Crystal	Symmetry	System	Method	Result	expt.
Nb₁₃Pd₃	Amm2, orthorhombic	-	r2SCAN	phonon-limited electrical resistivity at 300 K in the lowest-resistivity direction 37.95 μΩ cm	-
Gd₃MgO	Pm-3m, cubic	-	Boltzmann equation in r²SCAN	coherence fraction κ_C/(κ_P + κ_C) at 300 K from r2SCAN BTE calculations 1.11 %; mean phonon Γ/ω (r2SCAN, 300 K) 1.1 %	-
KAsO₃	P2₁2₁2₁, orthorhombic	-	r2SCAN	volumetric mass density 3.06 g/cm³; energy above the convex hull of competing phases 10 meV/atom; E_coh per atom 4.11 eV per atom	-
ordered Hg₀.₂₅Cd₀.₇₅Te	P-43m, cubic	-	a fit to the RPA's screening (on r²SCAN's bands)	inverse screening length 1.12 Å⁻¹	-
defect chalcopyrite CdIn₂Te₄	I-4, tetragonal	-	r2SCAN	calculated bandgap energy 1.35 eV	band gap 1.27 eV (optical absorption)
ordered Hf₀.₂₅Zr₀.₇₅C	Pm-3m, cubic	-	the Boltzmann equation for a metal (on r²SCAN's electron-phonon coupling, with PBEsol's spin-orbit correction)	electronic mean free path ℓ at T = 300 K from r²SCAN, with any spin–orbit coupling correction included 24.0 nm; ρ_ph(300 K) from r2SCAN with any SOC correction 16.53 μΩ cm; r2SCAN square-wire resistivity ρ (w = 8 nm, T = 300 K, any SOC correction included) 45.0 μΩ cm; Drude relaxation time at 300 K (r2SCAN, with any spin-orbit correction) 31.7 fs; ρ_max/ρ_min over directions (r2SCAN, SOC-corrected where applicable) 1.00; ρ_ph(300 K) along the best-conducting direction (r2SCAN, SOC-corrected where applicable) 16.53 μΩ cm	-
Sr₃P₂	I-42d, tetragonal	-	r2SCAN	K_0 36 GPa	-
ZnNi₂O₄	I4₁/a, tetragonal	-	Boltzmann equation in r²SCAN+U	r2SCAN+U average phonon linewidth-to-frequency ratio at 300 K 1.0 %	-
TiNb4C4	C2/m	-	r2SCAN	average volume per atom 12.1 Å3/atom	-
pyrite-type ZnSe₂	-	gap: HSE06, wavelength: 589, thickness: 500	an independent-particle absorption spectrum (r²SCAN, shifted to HSE06's gap)	calculated absorption onset offset E_onset − E_g 0.47 eV; n(589 nm) 3.63; birefringence (λ = 589 nm) 0.000	-
orthorhombic perovskite CdSnO₃	-	-	HSE06	calculated bandgap energy 2.64 eV	band gap 3.0 eV (powder)
Ca2Ni2Rh	Immm	-	r2SCAN	r2SCAN square-wire resistivity ρ (w = 8 nm, T = 300 K, any SOC correction included) 19.8 μΩ cm; Drude relaxation time at 300 K 29.0 fs; Ziman resistivity ρ_e-ph at T = 77 K (r²SCAN plus SOC correction, if any) 2.20 μΩ cm; r2SCAN plasma frequency 3.48 eV; relative increase in electron-phonon resistivity with temperature at 300 K in r²SCAN (spin-orbit correction included, if any) 0.361 % per K; ρ_max/ρ_min over directions (r2SCAN, SOC-corrected where applicable) 5.00	-